At the PBE+U level, CaCo2C2O7 (R32, No. 155) shows a net spin moment of 0.00 μ_B/atom.

According to PET-OMAD-S+D3(BJ) (machine-learned potential), ordered Na0.5Li0.5NbO3 (R3, No. 146) ((11-20) biaxial strain, ε = -1.6%) has a strain energy Es of 4.286 meV/atom and an average in-plane stress (tensile positive) of -3.957 GPa.

At the PBEsol level, ordered In0.25Ga0.25Al0.5Sb (Pmm2, No. 25) shows a lowest optical-branch frequency at the BZ center (negative for an imaginary mode) of 40.96 cm-1.

According to GFN1-xTB (tight binding), an isolated sheet of ordered W0.5Mo0.5Se2 (in-plane εxx = εyy = +1%) has a lowest optical-branch frequency at the BZ center (negative for an imaginary mode) of 86.71 cm-1.

At the PBE level, praseodymium cobalt phosphide (Pr4Co5P5) (Cmcm, No. 63) shows a ΔHf of -0.93 eV per atom.

At the PBE level, a sheet of Sn3S4Se2 (+1.5% biaxial strain in its plane) (remark: doubtful) shows a conduction-band effective mass of 0.36 m_0.

At the PBE+U level, copper nickel manganese oxide (Cu2NiMn3O8) (R-3m, No. 166) shows a V/N of 10.7 Å^3/atom.

According to PBEsol, Pb2Mg3S4Se (Imm2, No. 44) has a directional harmonic mean hole mass ⟨1/mh*⟩⁻¹ of 1.279 m_0.

According to PET-OMAD-S (machine-learned potential), NaAgClI (R3m, No. 160) (under an applied pressure of 2 GPa) has a V/N of 24.0 Å^3/atom.

At the LDA level, ordered CoGe0.25Si0.75 (R3, No. 146) (+0.5% uniaxial strain parallel to [0001]) shows a V/N of 10.7 Å^3/atom.

According to PBE, the Pr-Co-Ga compound Pr7Co2Ga3 (Cm, No. 8) has a ΔHf of -0.26 eV per atom.

According to SevenNet-l3i5 (machine-learned potential), tantalum vanadium selenide (TaVSe2) (R-3m, No. 166) (remark: doubtful: it relaxed to a cell whose proportions differ from the given one's by over 8%) has a ΔHf of -0.18 eV per atom.

According to rigid-ion Morse (force field), ordered Mg0.5Zn0.5O (R3m, No. 160) ((10-10) in-plane biaxial strain of -2.25%, no out-of-plane cell relaxation) has a lowest optical-branch frequency at the BZ center (negative for an imaginary mode) of 103.0 cm-1.

According to PBE, Hf3TiO8 (Pmm2) has a calculated lowest direct bandgap of 2.908 eV.

At the GW (G0W0 from PBE) level, α-cesium tin bromide ((111) in-plane biaxial strain of +2.4%, no out-of-plane cell relaxation) shows a calculated bandgap energy of 1.05 eV.

According to PBEsol, the Ag-Co-Al compound AgCoAl (I4mm, No. 107) ((001) biaxial strain, ε = +3%) has a V/N of 13.7 Å^3/atom.

According to rev-vdW-DF2, manganese disulfide (R-3m, No. 166) has a DOS near EF (about ±0.2 eV) of 0.461 states/eV per atom, a mean carrier speed at the Fermi energy of 2.439 10⁵ m/s, a spin polarisation of the electronic states near the Fermi level of -11.62 %, a maximum site-projected spin moment of 2.713 μ_B, a direction-averaged Drude plasma frequency of 2.108 eV and an in-plane Drude plasma frequency of 2.508 eV. Measurements on MnS2 (pyrite, Pa-3) find an ordered moment of 5 μB (for Mn).

According to PBEsol, β-tin nitride (P6_3/m, No. 176) (-4.5% [0001] uniaxial strain, lateral dimensions fixed) has a nearest-neighbor distance averaged over all atoms of 2.002 angstrom, a minimum first-shell distance around N of 2.001 angstrom and a d_max from N to its first coordination shell of 2.048 angstrom.

According to MS2, Li6NBr3 (Fm-3m) (remark: doubtful: it includes the strain energy of another functional's geometry) has an energy relative to the I4/m phase of 32.81 meV/atom.

At the LDA level, antimony telluride (R-3m, No. 166) ((0001) biaxial strain, ε = -1.5%) (remark: without LO-TO splitting) shows a highest phonon wavenumber at q = 0 (without LO–TO splitting) of 171 cm-1. Experimentally, unstrained Sb2Te3 (rhombohedral, R-3m) has a highest zone-centre phonon of 165 cm⁻¹ (Raman spectroscopy).

At the PBE level, cubic PbTiO3 (Pm-3m) shows a calculated bandgap energy of 1.64 eV.

According to r²SCAN, Mg2Cu (Fddd) (-2% uniaxial strain along [010]) has a d_max from Mg to its first coordination shell of 3.394 angstrom and an average strain perpendicular to the loading direction of 0.538 %.

At the GW (G0W0 from PBE) level, wurtzite GaAs (P63mc) shows a calculated lowest direct bandgap of 0.573 eV. When GaAs (sphalerite, F-43m) is measured, the band gap is 1.42 eV (298 K).

According to PBEsol, cubic boron phosphide has an average ε∞ of 9.336. When it is measured, the electronic permittivity is 8.2 (zinc-blende).

According to PET-OMAD-S (machine-learned potential), NbSi4C5 (P3m1, No. 156) has a V/N of 11.1 Å^3/atom.

At the TPSS level, niobium dioxide (I4_1/amd, No. 141) shows a DOS near EF (about ±0.2 eV) of 0.241 states/eV per atom.

According to r²SCAN, Pd4AuCuSn2 (Amm2) has a DOS near EF (about ±0.2 eV) of 0.407 states/eV per atom.

At the PBEsol level, titanium vanadium oxide (TiV3O6) (R3, No. 146) ((0001) biaxial strain, ε = +0.5%) shows a net spin moment of 0.12 μ_B/atom.

At the PBE level, the Fe-Pt-Ni compound Fe3Pt2Ni5 (C2/m, No. 12) ((001) biaxial strain, ε = +3%) (remark: doubtful) shows a net spin moment of 1.23 μ_B/atom.

According to PBEsol, rutile vanadium dioxide (P4_2/mnm, No. 136) has a DOS near EF (about ±0.2 eV) of 0.506 states/eV per atom, a spin polarisation of the electronic states near the Fermi level of 83.19 % and a maximum site-projected spin moment of 0.802 μ_B.

According to PBE, 6H-GeC (P63mc) (started as P63mc (form 2)) (remark: doubtful: it includes the strain energy of another functional's geometry) has an energy relative to the R-3m phase of -100.4 meV/atom.

At the r²SCAN+rVV10 level, titanium molybdenum ruthenium silicide (Ti2MoRu3Si3) (Amm2, No. 38) shows a calculated bandgap energy of 0.00 eV.